First-principles data

Calculations on Al4BPAs4 [Imm2] with PBE0 yield a calculated band gap of 2.12 eV.
Calculations on NaBi2S3F [P21/m] with r²SCAN yield an energy of formation of -1.06 eV/atom.
With PBEsol+DMFT, we obtain for Ir2CoRuSi2 [P3m1] a largest lasting moment of a d shell in the paramagnet of 0.496 μB, a largest instantaneous moment of a d shell of 1.483 μB and a mass enhancement of the quasiparticles of 1.307.
Calculations on BaBrCaP [R3̄m, no. 166] with r²SCAN yield a calculated smallest direct gap of 2.450 eV.
With r²SCAN, we obtain for MgPd₄Sn₂Sr [R3̄m, no. 166] an energy of formation of -0.68 eV/atom.
Calculations on CoCrCuSn [P4/nmm, no. 129] with MS1 yield a density of states within about 0.2 eV of the Fermi level of 0.568 states/eV per atom, a spin polarisation near the Fermi level of 38.68 % and a largest spin moment on one atom of 3.125 μB.
Calculations on MgGaAlSe2STe [P1] with r²SCAN (remark: doubtful) yield a hole mass (harmonic mean over directions) of 1.062 m_e.
With GGA-PBEsol, we obtain for Cd₂Mg₃O₈Zn₃ [Cm, no. 8] a mean electron mass of 0.20 m_e.
Calculations on Al₂Cu₃NbNi₂ [P3m1, no. 156] with LDA yield a density of states within about 0.2 eV of the Fermi level of 0.512 states/eV per atom.
Calculations on Co [Pm3̄n, no. 223] with rSCAN yield a density of states within about 0.2 eV of the Fermi level of 1.108 states/eV per atom, a spin polarisation near the Fermi level of -77.17 % and a largest spin moment on one atom of 1.897 μB. When Co (P63/mmc) is measured, the ordered moment is 1.71 μB (powder, for Co).
With HSE, we obtain for FeNb₂O₉Sr₃ [P3̄m1, no. 164] a largest spin moment on one atom of 3.623 μB.
With HSE, we obtain for Al5N2PAs2 [R3m] (remark: doubtful: it includes the strain energy of another functional's geometry) an energy of formation of -0.60 eV/atom.
Calculations on Ag3PO4 [P-43n] (+1.6% uniaxial strain along [001], other dimensions held) with r²SCAN yield an onset of strong absorption (10 per μm) of 4.095 eV, a reflectance at 589 nm of 12.57 %, a refractive index at 589 nm of 2.096, an extinction coefficient at 589 nm of 0.059, a refractive index at 193 nm of 2.019 and an extinction coefficient at 193 nm of 0.984. Experiment gives unstrained Ag3PO4 (cubic H2_1, P-43n) a refractive index of 1.975 (at 589 nm).
With r²SCAN, we obtain for Cr3AgSe8 [C2/m] (spins ferromagnetic) a lattice constant a of 10.61 Å, a lattice constant b of 7.057 Å, a lattice constant c of 7.649 Å, a density of 5.196 g/cm³, a mean distance to the nearest neighbour of 2.295 Å and a β of the conventional cell of 91.38 °.
With r²SCAN, we obtain for AuMgY₂ [Fm3̄m, no. 225] (in the Y₂AuZn lattice) an elastic constant C44 of 48.29 GPa, a Poisson's ratio (Hill average) of 0.332, a longitudinal speed of sound in a polycrystal of 4.300 km/s, a transverse speed of sound in a polycrystal of 2.158 km/s and an elastic Debye temperature of 253.8 K.
Calculations on Na4LiI5 [R-3m] (-1% biaxial strain in the (11-20) plane) with r²SCAN yield a mean electron mass of 0.29 m_e.
With r²SCAN, we obtain for AlGa₂N₂P [P3m1, no. 156] (P = 15 GPa) a density of states within about 0.2 eV of the Fermi level of 0.090 states/eV per atom.
Calculations on CrInTe₄ [P2/m, no. 10] (-4.5% axial strain along [010] at fixed cross-section) with HSE (remark: doubtful) yield an energy relative to the unstrained cell of 17.19 meV/atom.
Calculations on CdGeIn₂O₅ [P3m1, no. 156] (in the CdGeGa₂O₅ lattice) with r2SCAN+rVV10 yield a mean electron mass of 0.23 m_e.
Calculations on ReSeTe [P6₃mc, no. 186] with LDA (remark: doubtful: it includes the strain energy of another functional's geometry) yield an energy of formation of 0.07 eV/atom.
With MACE-MPA-0 (machine-learned potential), we obtain for CN₃TiW₃ [P3m1, no. 156] a bulk modulus of 364 GPa.
With OFR2, we obtain for MnPt₅ [P4/mmm, no. 123] (remark: not the ground state) an energy of formation of -0.17 eV/atom.
Calculations on TaNb3B4 [Pm-3m] (+1.6% uniaxial strain along [110]) with GGA-PBEsol yield a density of states within about 0.2 eV of the Fermi level of 0.219 states/eV per atom, an energy relative to the unstrained cell of 3.409 meV/atom and a uniaxial stress, positive in tension of 5.631 GPa.
Calculations on AgPd2Zn [Fm-3m] (started as I4/mmm) with r²SCAN yield an elastic constant C44 of 59.02 GPa, an energy relative to the Fm-3m structure of 0.12 meV/atom and a Poisson's ratio (Hill average) of 0.417.
Calculations on AlMo₄Ru₅ [P4/mmm, no. 123] (applied [100]–[001] shear of +1.5%) with OFR2 yield a density of states within about 0.2 eV of the Fermi level of 0.970 states/eV per atom.
Calculations on Pt3Pd5 [I-4m2] with EAM (force field) (remark: without LO-TO splitting) yield a top optical phonon of 207 cm-1.
Calculations on Ge₂Ni₂Np [P4/mmm, no. 123] (+1.5% axial strain along [001] at fixed cross-section) with r²SCAN yield a density of states within about 0.4 eV of the Fermi level of 1.114 states/eV per atom, a spin polarisation near the Fermi level of -1.21 %, a largest spin moment on one atom of 3.626 μB, an energy relative to the unstrained cell of 2.155 meV/atom and a uniaxial stress, positive in tension of 2.560 GPa.
With HSE06+D3, we obtain for ZrTiSnS6 [R-3] (R-3 order with 100% unlike pairs) an energy relative to the R3 order of 0.058 meV/atom.
With PET-OMat-S (machine-learned potential), we obtain for CdPbSeTe [P4/mmm, no. 123] a shear modulus (Hill average) of 21.34 GPa, a Young's modulus (Hill average) of 54.66 GPa, an elastic constant C11 of 61.52 GPa, an elastic constant C12 of 37.19 GPa, an elastic constant C13 of 17.89 GPa and an elastic constant C33 of 107.5 GPa.
With rev-vdW-DF2, we obtain for SSe₂TeVW [P3m1, no. 156] (in the WMoSSe₂Te lattice) a mean distance to the nearest neighbour of 2.541 Å and a mean distance from the V site to its 6 nearest neighbours of 2.449 Å.
Calculations on Ga₄InN₅ [Cm, no. 8] (P = 1.5 GPa) with r²SCAN yield a calculated smallest direct gap of 1.433 eV. In experiments on In0.20Ga0.80N (alloy, P63mc), the band gap is 2.4 eV (film, 298 K, n-type, corrected for Fermi energy using interpolated electron mass, resonant Raman scattering).
Calculations on BNi₄Y [P6/mmm, no. 191] ((0001) in-plane biaxial strain of -0.5%) with SCAN yield a calculated band gap of 0.00 eV. Experiment gives unstrained BNi4Y (P6/mmm) a band gap of 0 eV (a metal, no gap).